{"formula": "NaBeSb", "sg": "P63/mmc", "case": "-0.8% biaxial strain in the (0001) plane", "xc": "WC", "calculated lowest direct band-gap energy E_dir [eV]": 1.547}
{"formula": "24R-SiC", "sg": "R3m, No. 160", "case": "+2.4% biaxial strain in the (10-10) plane, other dimensions held", "xc": "DFT-PBE", "E_strain [meV/atom]": 19.92, "average in-plane stress (tensile positive) [GPa]": 12.13}
{"formula": "K4ZnAsP", "sg": "R3m", "case": "-1.5% uniaxial strain along [11-20]", "xc": "DFT-PBEsol", "remark": "doubtful", "directionally averaged hole effective mass (harmonic mean) [mₑ]": 2.229}
{"formula": "4H-ZnS", "case": "+1% biaxial strain in the (0001) plane", "xc": "HSE06@PBE", "calculated lowest direct band-gap energy E_dir [eV]": 3.523, "experiment": "unstrained ZnS (4H, P63mc): band gap 3.85 eV"}
{"formula": "InGaSTe", "sg": "Pmn21", "case": "+3% uniaxial strain along [100]", "xc": "HSE06@PBE", "calculated lowest direct band-gap energy E_dir [eV]": 1.294}
{"formula": "FeGa2S4", "sg": "P-42m, No. 111", "xc": "DFT-PBEsol", "remark": "not the ground state", "cell volume per atom [A^3/atom]": 20, "experiment": "FeGa2S4 (P-3m1): volume 19.91 Å³/atom (diffraction)"}
{"formula": "Ta6GeSi", "sg": "Pm-3", "case": "-2% biaxial strain in the (001) plane", "xc": "MACE-MPA-0 (machine-learned potential)", "cell volume per atom [A^3/atom]": 16}
{"formula": "TaPtSi2", "sg": "Pmn2_1, No. 31", "xc": "DFT-PBEsol", "cell volume per atom [A^3/atom]": 16}
{"formula": "CuO", "sg": "P4_2/mmc, No. 131", "case": "+1.5% biaxial strain in the (100) plane", "xc": "SevenNet-0 (machine-learned potential)", "E_strain [meV/atom]": 3.417, "average in-plane stress (tensile positive) [GPa]": 3.313}
{"formula": "CuAu-I-type GaSb0.5As0.5", "xc": "RPBE", "cell volume per atom [A^3/atom]": 28}
{"formula": "MoGe3", "sg": "Pm-3n, No. 223", "xc": "DFT-PBE", "density of electronic states g(E) within roughly 0.2 eV on either side of the Fermi level [states/eV per atom]": 0.554}
{"formula": "ordered ZnS0.5Te0.5", "sg": "P3m1, No. 156", "xc": "DFT-PBE", "cell volume per atom [A^3/atom]": 25}